Q: What does hybrid DFT (HSE06) give for the neutral Ar<sub>i</sub> defect in PtBaAs<sub>2</sub>O<sub>8</sub> (C2/m) (36-atom supercell)?
A: The calculated maximum bandgap in the neighbourhood of the Fermi energy is 3.416 eV and the calculated HOMO-LUMO gap is 3.416 eV.

Task: estimate the hybrid DFT (HSE06) result for the neutral V<sub>Br</sub> defect (site 2 of 3) in molybdenum(IV) bromide (C2/m) (30-atom supercell).
Answer: calculated maximum bandgap in the neighbourhood of the Fermi energy 0.297 eV, calculated HOMO-LUMO gap 0.297 eV, cell spin magnetic moment 7 μ_B and highest spin moment of any atom 1.155 μ_B

Q: What does DD-RSH-CAM give for the neutral V<sub>B</sub> defect in alpha-CaB<sub>2</sub>H<sub>8</sub> (Fddd) (44-atom supercell)?
A: The calculated maximum bandgap in the neighbourhood of the Fermi energy is 5.573 eV, the calculated HOMO-LUMO gap is 2.373 eV, the cell spin magnetic moment is 1 μ_B and the highest spin moment of any atom is 0.055 μ_B.

Q: What does HSE12 give for the Sb<sub>Bi</sub> defect in BiAgK<sub>2</sub> (Cmcm) (1 of 8 replaced)?
A: The calculated maximum bandgap in the neighbourhood of the Fermi energy is 1.624 eV and the calculated HOMO-LUMO gap is 1.624 eV.

Q: What does r2SCAN+D4 give for orthorhombic magnesium silicon nitride (Pna2<sub>1</sub>)?
A: The calculated maximum bandgap in the neighbourhood of the Fermi energy is 4.803 eV and the calculated HOMO-LUMO gap is 4.803 eV.
When it is measured, the band gap is 5.6 eV (wurtzite-type superstructure, orthorhombic, powder, X-ray absorption and emission spectroscopy).

Task: estimate the hybrid DFT (HSE06) result for hexagonal-diamond Ge (P63/mmc).
Answer: calculated maximum bandgap in the neighbourhood of the Fermi energy 0.563 eV and calculated HOMO-LUMO gap 0.563 eV

Task: estimate the DFT (r2SCAN) result for the Au<sub>Zn</sub> defect in ZnHg<sub>3</sub>S<sub>2</sub>Se<sub>2</sub> (Cmm2) (1 of 4 replaced).
Answer: calculated maximum bandgap in the neighbourhood of the Fermi energy 0.276 eV and calculated HOMO-LUMO gap 0.000 eV

Task: estimate the hybrid DFT (HSE06) result for Al7As5Sb2 (I-4m2).
Answer: calculated maximum bandgap in the neighbourhood of the Fermi energy 1.659 eV and calculated HOMO-LUMO gap 1.659 eV